First-principles data

formula & space group & system & theory & result & measured \\
\hline
trigonal Ga2Al2NSb3 & P3m1 & on the lattice of Ga2Al2NAs3 & DFT-r2SCAN & mean NN distance 2.256 Å; mean distance between the antimony site and the 4 closest atoms 2.435 Å & - \\
orthorhombic Ta3VCo2 & Fmm2 & - & PET-OMat-S (machine-learned potential) & volume 14.9 Å3/atom & - \\
orthorhombic CdSnS2 & Amm2 & - & TASK & density of states within about 0.2 eV of the Fermi energy 0.054 states/eV per atom & - \\
YTaO4 & P21 & - & DFT-r2SCAN & E_f -3.52 eV atom⁻¹ & YTaO4 (M' monoclinic, P2/c): formation enthalpy = -2067 kJ/mol (powder, 298 K, oxide melt solution calorimetry with literature oxide enthalpies) \\
C2H12Ga2N2 & P21/c & at 1 GPa & r²SCAN+D3(BJ) & theoretical E_g 5.16 eV & - \\
monoclinic SnS & P21/m & -1.5% biaxial strain in the (010) plane & DFT-HSE06 & theoretical minimum direct band gap 1.193 eV; strain energy E_s 1.474 meV/atom; mean in-plane stress (negative in compression) -0.698 GPa & unstrained SnS (alpha-SnS, orthorhombic Pnma): smallest direct gap = 1.39 eV (single crystal, 27 K, spectroscopic ellipsometry) \\
tetragonal Hf2Ti2IrCu & P4/mmm & - & PET-MAD-S 1.6 (machine-learned potential) & E_f -0.44 eV atom⁻¹ & - \\
zircon-type ScVO4 & I41/amd & -1.5% biaxial strain in the (110) plane & DFT-r2SCAN & volume 11.7 Å3/atom & unstrained ScVO4 (I41/amd): volume = 11.72 Å³/atom (diffraction) \\
CrB-type LaGa & Cmcm & - & HISS & theoretical E_g 0.00 eV & - \\
C14H4Cl6N4 & P-1 & - & PET-MAD-S 1.6+D3(BJ) (machine-learned potential) & E_f -0.04 eV atom⁻¹ & - \\
hexagonal YZnSn & P63/mmc & -0.5% biaxial strain in the (0001) plane & DFT-PBEsol & density of states within about 0.2 eV of the Fermi energy 0.448 states/eV per atom; mean in-plane stress (negative in compression) -0.707 GPa & - \\
tetragonal Fe6RuGe & P4/mmm & - & DFT-PBEsol & crystal density 9.077 g/cc; mean NN distance 2.472 Å; unit cell dimension a 4.033 Å; unit-cell parameter c 5.724 Å; mean distance between the ruthenium site and the 8 closest atoms 2.474 Å & - \\